Computed values

monoclinic Sn2Ge2SeTe3 (Pm, monoclinic), (001) biaxial strain, ε = -0.5% by GW (G0W0 from PBE) -> theoretical band gap 0.4 eV
triclinic ScInSnSiO7 (P1, triclinic) by HSE -> theoretical band gap 4.6 eV
tetragonal Zr2Fe by r²SCAN -> theoretical band gap 0.0 eV; vs lab value: band gap 0 eV (a metal, no gap)
Sn2SSe (R-3m) by rSCAN -> theoretical band gap 0.0 eV
rhombohedral BaZnF4 (R-3m, rhombohedral), pressure: 5 GPa by PBE+D3(BJ) -> theoretical band gap 3.8 eV
orthorhombic Co2CS (Pmn21, orthorhombic), (010) biaxial strain, ε = -1.5% by GGA-PBE -> theoretical band gap 0.0 eV
tetragonal SmSbTe (P4/nmm, tetragonal) by HSE -> theoretical band gap 0.0 eV
quartz-type GeO2 by HSE -> theoretical band gap 5.4 eV; vs lab value: band gap 6.6 eV (hexagonal, quartz type)
rhombohedral ordered Ge0.25Si0.75C (R3m, rhombohedral), pressure: 15 GPa by GFN1-xTB (tight binding) -> theoretical band gap 0.0 eV
tetragonal K2LiBiCl6 (P4/mmm, tetragonal) by HSE06@PBE -> theoretical band gap 2.2 eV
2H-AlP by DFT-LDA -> theoretical band gap 1.8 eV; vs lab value: AlP (F-43m): band gap 2.42 eV (298 K)
orthorhombic Pb6Sn2Se3Te5 (Amm2, orthorhombic), (001) biaxial strain, ε = +1% by HSE (remark: doubtful: the step to a band edge, which was taken from another method's bands, may not hold here) -> theoretical band gap 0.0 eV
orthorhombic CuSiO3 (Pmn21, orthorhombic), pressure: 0.5 GPa by DFT-LDA -> theoretical band gap 0.0 eV; vs lab value: CuSiO3 (dehydrated dioptase, R-3) at ambient pressure: band gap 3.52 eV (powder, 300 K, UV-VIS reflectance)
rhombohedral InPO3 (R3m, rhombohedral), uniaxially strained by -0.75% along [11-20] by MS2 -> theoretical band gap 1.3 eV
rhombohedral HfTiC (R3m, rhombohedral), (10-10) biaxial strain, ε = +0.5% by GGA-PBE -> theoretical band gap 0.0 eV
cubic K2TaNbO6 (Fm-3m, cubic) by HSE06@PBE -> theoretical band gap 3.7 eV; vs lab value: KTa0.5Nb0.5O3 (alloy): band gap 3.6 eV
tetragonal LaAgTa2O7 (I-4m2, tetragonal), uniaxially strained by -1% along [110] by optB88-vdW -> theoretical band gap 1.3 eV
SnSiO4 (C2), +1% uniaxial strain along [001] by GGA-PBEsol -> theoretical band gap 3.0 eV
SrSc2SnO6 (R32) by GGA-PBEsol -> theoretical band gap 1.4 eV
ZrMoS4 (P2/m) by DFT-LDA -> theoretical band gap 0.0 eV
Y2AlAs3 (P-6m2) by GGA-PBE -> theoretical band gap 0.0 eV
monoclinic ordered TiGe0.25Si1.75 (C2, monoclinic), uniaxially strained by +1.5% along [001] by GGA-PBEsol -> theoretical band gap 0.0 eV
InAlO3 (R32), on the lattice of InGaO3 by HSEsol -> theoretical band gap 3.4 eV
Ni2Cu3Al (Pm), +1.2% biaxial strain in the (001) plane by DFT-LDA -> theoretical band gap 0.0 eV
orthorhombic VMo3Ge4Si4 (Imm2, orthorhombic), (001) biaxial strain, ε = -1.2% by DFT-LDA -> theoretical band gap 0.0 eV
orthorhombic VTiSi2 (Cmmm, orthorhombic), +3% strain along the [001] axis, no transverse cell relaxation by MS2 -> theoretical band gap 0.0 eV
orthorhombic La3Si2N3O4 (Immm, orthorhombic), (001) biaxial strain, ε = +2.25% by PBE0 -> theoretical band gap 3.0 eV
orthorhombic LaScO3 (Pnma), +4.5% uniaxial strain along [100], other dimensions held by HSE -> theoretical band gap 5.7 eV; vs lab value: unstrained LaScO3 (Pnma): band gap 6.0 eV (onset of optical conductivity)
InTe, free-standing 2D crystal by GGA-PBE -> theoretical band gap 1.3 eV
orthorhombic Na3ScAs2 (Cmmm, orthorhombic), pressure: 2 GPa by GGA-PBE -> theoretical band gap 0.0 eV
rhombohedral LuYSc2O6 (R32, rhombohedral), same cell size and shape as LaYSc2O6 by HSE -> theoretical band gap 5.0 eV
In7GaTeSe7 (P3m1) by vdW-DF-C09 (remark: doubtful: the gap is so narrow that the bands may be crossed or inverted) -> theoretical band gap 0.0 eV